Computed values

BEEF-vdW predicts that cubic nickel disulfide has a μ_spin(Ni) of 0.90 Bohr magnetons. Experimentally, it has an ordered moment of 1.2 μB (pyrite, for Ni, antiferromagnetic moment). BLYP gives cubic calcium zirconium oxide in Pm-3m a volume of 14.5 Å³ per atom. When it is measured, the volume is 12.99 Å³/atom (diffraction). r2SCAN, Reuss's bound, as under hydrostatic pressure predicts that spinel nickel chromite in Fd-3m has a bulk modulus B of 181 GPa. Experimentally, NiCr2O4 (I41/amd) has a bulk modulus of 183 GPa (powder, 300 K, synchrotron XRD in helium-loaded diamond-anvil cell). an optimally tuned hybrid with spin-orbit coupling gives BaCuTeF in P4/nmm (at the r²SCAN equilibrium geometry) a calculated band gap Eg of 2.20 eV. In the lab, it shows a band gap of 2.3 eV. r2SCAN+D3 predicts that garnet-type Co3Al2Si3O12 (remark: D3 may have made this false) has an orientation-averaged shear modulus G of 97.5 GPa, a polycrystalline elastic modulus E of 250 GPa, a ν_iso of 0.283, an elastic stiffness coefficient c11 of 327 GPa, an elastic stiffness coefficient c12 of 125 GPa and an elastic stiffness coefficient c13 of 125 GPa. hybrid DFT (HSE06) gives hexagonal tetraphosphorus decaoxide in R3c a calculated smallest direct band-gap energy Eg,dir of 7.94 eV. BEEF-vdW predicts that antimony selenoiodide in Pnma has a volume of 36.6 Å³ per atom. Measurements on it find a volume of 31.15 Å³/atom (diffraction). DFT (r2SCAN) gives CsPbI2Br in Pnma a calculated band gap Eg of 2.18 eV. OFR2 gives delta-NaAsSe2 a unit-cell parameter a of 5.779 Å, a lattice constant b of 23.991 Å and a cell length c of 11.769 Å. In the lab, it shows a = 5.83, b = 24.27, c = 11.82 Å (diffraction, on the paper's own axes). BLYP gives YAu3 in Pmmn a volume of 21.8 Å³ per atom. DFT (r2SCAN) predicts that NaSi3BO8 in P-1 has a formation enthalpy of -2.86 eV atom⁻¹. rVV10 gives La4310 in Cmce a unit-cell parameter a of 5.457 Å, a lattice constant b of 28.121 Å and a cell length c of 5.572 Å. As measured, La4Ni3O10 (Cmce) has a = 5.413, b = 27.96, c = 5.462 Å (diffraction, on the paper's own axes). evGW0 gives zinc antimonate in P4_2/mnm (at the r²SCAN equilibrium geometry) a calculated band gap Eg of 3.55 eV. Experiment gives ZnSb2O6 (P42/mnm) a band gap of 3.35 eV (powder, UV-vis diffuse reflectance). B3LYP gives tetragonal pentatantalum trisilicide a formation enthalpy of -0.53 eV atom⁻¹. In experiments on it, the formation enthalpy is -419.2 kJ/mol, or -0.5431 eV/atom (powder, Knudsen effusion or EMF measurements). DFT (r2SCAN) predicts that Heusler Ni2NbSn has an E_coh of 4.95 eV atom⁻¹. DFT (PBEsol) gives europium in Im-3m an orientation-averaged shear modulus G of 9.60 GPa, a polycrystalline elastic modulus E of 24.0 GPa, a ν_iso of 0.251, an elastic stiffness coefficient c11 of 20.0 GPa, an elastic stiffness coefficient c12 of 14.1 GPa and an elastic stiffness coefficient c13 of 14.1 GPa. Measurements on Eu (bcc, Im-3m) find a shear modulus of 7.9 GPa (300 K), a Young's modulus of 18.2 GPa and a Poisson's ratio of 0.152. B3LYP gives dithallium telluride in C2/c (remark: it relaxed far from the starting structure) a unit-cell parameter a of 16.986 Å, a lattice constant b of 9.462 Å, a cell length c of 33.773 Å and a lattice angle β of 97.37 deg. DFT (PBE) gives EuPO4 in P21/c an elastic stiffness coefficient c33 of 135 GPa, an elastic stiffness coefficient c44 of 45.0 GPa and an elastic stiffness coefficient c66 of 43.7 GPa. B3LYP gives TlAsS2 in P2_1/c (remark: it relaxed far from the starting structure) a formation enthalpy of -0.34 eV atom⁻¹. G0W0 from r2SCAN, plus r2SCAN's shift by spin-orbit coupling predicts that zinc indium telluride in I-4 (geometry from r2SCAN plus rVV10 nonlocal correlation) has a calculated band gap Eg of 1.67 eV. In the lab, it shows a band gap of 1.4 eV (indirect, photoconductivity). r2SCAN with independent particles and r2SCAN's gap, where absorption reaches 1 per μm gives strontium copper oxychloride in I4/mmm (at the r²SCAN equilibrium geometry) (remark: by direct transitions alone, 0.68 eV above the indirect gap) a calculated optical band gap energy of 1.26 eV. In experiments on it, the optical gap is 2.0 eV (roughly, at the peak of the charge-transfer exciton, at an unstated temperature, from the optical absorption spectrum). PBE+U gives rock-salt TmTe in Fm-3m (4f electrons in the valence) a TO phonon frequency at Γ of 100 1/cm. Experiment gives TmTe (Fm-3m) a zone-centre TO phonon of 115 cm⁻¹ (IR reflectivity). DFT (r2SCAN) predicts that Mn3Ta2O8 in I4_1/a has a formation enthalpy of -2.58 eV atom⁻¹. RPBE gives Na3As-type sodium antimonide a volume of 31.3 Å³ per atom. When Na3Sb (P63/mmc) is measured, the volume is 29.48 Å³/atom (diffraction). PBE+D3 gives lithium triniobate in P2_1/c a formation enthalpy of -2.64 eV atom⁻¹. BLYP predicts that Cu2CdSiS4 in Pmn21 has a volume of 20.8 Å³ per atom. In experiments on it, the volume is 19.24 Å³/atom (diffraction). revPBE+D3 gives senarmontite (antimony(III) oxide) a unit-cell parameter a of 11.057 Å. Experiment gives Sb2O3 (Fd-3m) a = 11.152 Å (senarmontite, single crystal, X-ray diffraction). r2SCAN+D4 predicts that L12 trinickel aluminide has a unit-cell parameter a of 3.515 Å. As measured, it has a = 3.57 Å (property table). MS2 gives NaLiHSiB3O8 in P21/c a volume of 9.8 Å³ per atom. When it is measured, the volume is 9.90 Å³/atom (298 K, diffraction). revTPSS predicts that millerite (NiS) in R3m has a μ_spin(Ni) of 0.00 Bohr magnetons. Experiment gives NiS (NiAs type, P63/mmc) an ordered moment of 1.7 μB (for Ni, low-temperature phase, approximate). DFT (r2SCAN) predicts that berthierite (FeSb2S4) has a μ_spin(Fe) of 3.37 Bohr magnetons. r2SCAN0 predicts that manganese bromide in P-3m1 (remark: in its own antiferromagnetic order) has a magnetic moment of 0.00 μB/atom.